- MnP-type AsFe, +2.4% (010) biaxial strain: DFT-r2SCAN total magnetic moment per atom 0.00 μ_B/atom
- TiTaSiGe (Cm): DFT (LDA) density of states within about 0.2 eV of the Fermi energy 0.508 states/eV per atom, Fermi velocity averaged over the Fermi surface 4.346 10⁵ m/s
- Fe2N3 (P-3m1, no. 164): DFT-PBEsol second-order elastic constant C13 134.0 GPa, second-order elastic constant C33 655.6 GPa, second-order elastic constant C44 114.3 GPa, largest local magnetic moment (spin contribution) 2.000 μB, polycrystalline Poisson's ratio ν (Hill average) 0.262, polycrystalline longitudinal elastic wave velocity v_l 8.203 km/s
- IrLaSi3 (I4mm, no. 107), -1% (001) biaxial strain: r2SCAN+SOC cell volume per atom 17.9 A^3/atom; vs experiment: unstrained IrLaSi3 (I4mm): volume = 17.99 Å³/atom (diffraction)
- GePbSn2 (P3m1, no. 156), -2% axial strain in the [0001] direction: SCAN (remark: doubtful) elastic strain energy 3.330 meV per atom
- Hf2Nb2TiC5 (R3m): DFT-PBE (remark: doubtful: it includes the strain energy of another functional's geometry) formation energy per atom -0.83 eV per atom
- BSb (P3m1, no. 156): DFT (LDA) wavenumber of the lowest-lying optical phonon at the Brillouin zone centre (negative if imaginary) 16.87 cm-1
- α-cristobalite O2Si (P41212, no. 92): AM05 Hill shear modulus 43.28 GPa, Young's modulus (Voigt–Reuss–Hill average) 75.19 GPa, second-order elastic constant C11 69.00 GPa, second-order elastic constant C12 2.89 GPa, second-order elastic constant C13 -2.46 GPa, second-order elastic constant C33 48.44 GPa; vs experiment: shear modulus = 39.1 GPa (α-cristobalite, 298 K, Voigt-Reuss-Hill average), Young's modulus = 65.2 GPa (single crystal, Brillouin scattering), C11 = 59.4 GPa (Brillouin scattering), C12 = 3.8 GPa (Brillouin scattering), C13 = -4.4 GPa (Brillouin scattering), C33 = 42.4 GPa (single crystal, Brillouin scattering)
- AsC2ClMn4 (P-6m2, no. 187): DFT-PBEsol density of states within about 0.2 eV of the Fermi energy 0.679 states/eV per atom, electron spin polarization in an energy window around E_F -39.86 %, largest local magnetic moment (spin contribution) 2.117 μB
- AgAl (P-6m2, no. 187), (0001) plane strained biaxially by +2.4%, remaining dimensions unchanged: r2SCAN+D3(BJ) density of states within about 0.2 eV of the Fermi energy 0.234 states/eV per atom, Fermi velocity averaged over the Fermi surface 10.11 10⁵ m/s, elastic strain energy 13.06 meV per atom, average in-plane stress (tensile positive) 5.399 GPa
- LaAsTe (Pnma), +3.6% biaxial strain in the (001) plane: DFT-r2SCAN lattice constant a 8.220 angstrom, lattice parameter b 4.350 angstrom, cell length c 10.15 angstrom, density 6.251 g cm⁻³, avg. NN distance r_NN 3.045 angstrom, min. La–1NN distance 3.164 angstrom; vs experiment: LaAsTe (Pnma): a = 7.835, b = 4.172, c = 10.299 Å (153 K, on the paper's own axes)
- As2BaCoCu (I-4m2, no. 119), -2% (001) biaxial strain: MACE-MPA-0 (machine-learned potential) cell volume per atom 20.7 A^3/atom